Computed values

Compound & Symmetry & Case & Theory & Remark & Result & lab value \\
\hline
NbPtIr4 & F-43m, no. 216 & - & PET-OMat-S (machine-learned potential) & - & bulk modulus 270 GPa & - \\
ScInGaAl & Pmmm, no. 47 & - & DFT-HSE06 & without LO-TO splitting & highest zone-center phonon 284 cm⁻¹ & - \\
Sn3SeS5 & P3m1, no. 156 & +1.5% biaxial strain in the (0001) plane, other dimensions held & rVV10 & - & lowest optical phonon at the zone centre (negative if imaginary) 22.04 cm⁻¹ & - \\
KNa2TlBrCl3 & Pm, no. 6 & - & CAM-B3LYP & - & calculated smallest direct gap 7.440 eV & - \\
Al3NiPt4 & I4/mmm, no. 139 & - & DFT-PBEsol & - & formation energy -0.84 eV per atom & - \\
ordered NbAs0.125P0.875 & Cmm2, no. 35 & - & rev-vdW-DF2 & - & density of states within about 0.4 eV of the Fermi level 0.274 states/eV per atom & - \\
SrCdOTe & P63mc, no. 186 & - & SevenNet-l3i5 (machine-learned potential) & without LO-TO splitting & highest zone-center phonon 449 cm⁻¹ & - \\
SrPdPt2O6 & Cmmm & +4.5% biaxial strain in the (100) plane & DFT-PBEsol & - & volume 12.8 Å³ per atom & - \\
Sc2InAlN4 & R-3m, no. 166 & - & DFT-PBEsol & - & hole mass (harmonic mean over directions) 0.627 m_e & - \\
Li2SiTeO6 & R3 & - & r2SCAN+rVV10 & - & volume 9.7 Å³ per atom & - \\
In2Ga2PSb3 & Cm, no. 8 & at 3 GPa & r2SCAN+D3(BJ)+SOC & - & volume 27.6 Å³ per atom & - \\
Ba2SiS2Se2 & P21/m & - & DFT-PBEsol & - & formation energy -1.61 eV per atom & - \\
Cu2SiS3 & Imm2, no. 44 & -1.5% biaxial strain in the (010) plane & DFT (LDA) & - & calculated smallest direct gap 0.314 eV & unstrained Cu2SiS3 (Cc): band gap = 2.56 eV (powder) \\
Rh & R-3m, no. 166 & - & DFT-r2SCAN & - & resistivity times mean free path, ρλ (in the basal plane) 4.005 10⁻¹⁶ Ω m²; resistivity times mean free path, ρλ (along c) 4.367 10⁻¹⁶ Ω m² & - \\
monoclinic Cu2GeS3 & - & +1.5% biaxial strain in the (010) plane & DFT-PBEsol & - & energy relative to the unstrained cell 3.824 meV/atom; mean in-plane stress, positive in tension 2.247 GPa & - \\
K2NiF4-type Ba2ZrO4 & - & +1% uniaxial strain along [100] & GLLB-SC & - & calculated band gap 5.88 eV & - \\